Computed values

## BaCu9Si4 (I4/mcm, tetragonal)
DFT (r2SCAN) results
bulk modulus: 130 GPa

## ZrMn6Ge6 (P6/mmm)
DFT (r2SCAN) results
volume: 14.1 Å³/atom
measured: volume = 14.27 Å³/atom (diffraction)

## UIr (Cmcm, orthorhombic)
DFT (r2SCAN) results
spin polarisation of the current, negative for the minority spin: 0.00 %
lowest plasma frequency of any direction: 2.35 eV
highest plasma frequency of any direction: 3.71 eV
resistivity times mean free path: 13.6 10⁻¹⁶ Ω m²
resistivity times mean free path, along the best axis: 9.5 10⁻¹⁶ Ω m²
resistivity times mean free path, along the worst axis: 21.7 10⁻¹⁶ Ω m²

## dolomite-type SrMg(CO3)2
r²SCAN+rVV10 results
density: 3.41 g/cm³
energy above competing phases: 14 meV/atom
cohesive energy: 6.00 eV/atom

## D03 Fe3Ga (Fm-3m), (110) surface
DFT (r2SCAN) results
work function: 4.73 eV

## Au3In20MoSe32 (Cm, monoclinic)
r²SCAN+rVV10 results
formation energy: -0.56 eV/atom

## Ca3Ni4Ge4 (Immm, orthorhombic), (114) surface, spin polarisation off
DFT (r2SCAN) results
surface energy: 1.07 J/m2

## Ag8Cd16Ga7AsS32 (Cm, monoclinic)
r²SCANh results
volume: 23.6 Å³/atom